## Rh5RuAl6 [Cmmm]
PET-OMat-S (machine-learned potential) results
bulk modulus: 193 GPa

## Ga3AlAsBi3 [No. 25]
DFT (PBEsol) results
bulk modulus: 47 GPa

## Ca3Fe2O4Cl2 [I4/mmm]
PET-OMat-S (machine-learned potential) results
bulk modulus: 67 GPa

## Li4NiN2 [No. 71]
r2SCAN meta-GGA results
remark: not the ground state
bulk modulus: 53 GPa

## δ-WN [No. 187]
DFT (PBEsol) results
bulk modulus: 408 GPa
experiment: bulk modulus = 342 GPa (powder, hydrostatic volume compression)

## GdC2 [No. 12]
PET-OMat-S (machine-learned potential) results
bulk modulus: 79 GPa

## Hf3Si5Ge [C2]
DFT (PBEsol) results
bulk modulus: 145 GPa

## Cr2TaNb2N5 [No. 1]
PET-OMat-S (machine-learned potential) results
bulk modulus: 248 GPa

## Rb4NaAgLi2Te4 [No. 121]
r2SCAN meta-GGA results
bulk modulus: 20 GPa

## ordered LaNiSn0.5Si0.5N [No. 99]
DFT (PBEsol) results
bulk modulus: 130 GPa

## Sc4Pd3Zn [No. 123]
BEEF-vdW results
bulk modulus: 95 GPa

## Cu2ZnGeSTe3 [No. 38]
PET-MAD-S 1.6 (machine-learned potential) results
bulk modulus: 55 GPa